Crystal, Symmetry, System, Functional, Cell volume per atom [Å^3/atom], measured
Hf4ZrAg5, P4/mmm, -, hybrid DFT (HSE06), 19.6, -
HfSiSe, P4/nmm, -, DFT (LDA), 17.2, volume = 18.27 Å³/atom (diffraction)
Ru3Ir2Co7, P3m1, -, DFT-PBEsol, 11.9, -
Mg2Ni2Si3, C2/m, -, DFT (r2SCAN), 13.9, -
Rb4AuI2Cl, P-1, -, PET-MAD-S 1.6 (machine-learned potential), 44.8, -
Pb3SiO, Pm-3m, -, MACE-MPA-0 (machine-learned potential), 24.9, -
Sr3Ag2Zn2Sb4, P-3m1, -, DFT (r2SCAN), 28.2, -
FeRh2Ge, I4/mmm, spins parallel, DFT (LDA), 12.8, -
IrSb, Fm-3m, -, DFT (LDA), 18.9, -
Ti2MoGe2Si4, C222, -0.75% biaxial strain in the (100) plane, DFT-PBEsol, 14.0, -
C10H6In2F4N4, C2/m, -, r²SCAN+D3(BJ), 12.2, -
C9H5N, P-1, -, r²SCAN+rVV10, 10.7, "volume = 11.28 Å³/atom (120 K, diffraction)"
Pd6AuCu, P4/mmm, +1.2% uniaxial strain along [001], hybrid DFT (HSE06), 14.9, -
Zr3VMoC5, Cm, -, hybrid DFT (HSE06), 11.4, -
CaLaGdCu6, P63/mmc, -, PET-OMat-S (machine-learned potential), 19.8, -
ScP, P-6m2, +1.5% uniaxial strain along [11-20], CHGNet 0.3.0 (machine-learned potential), 20.0, unstrained ScP (Fm-3m): volume = 18.74 Å³/atom (diffraction)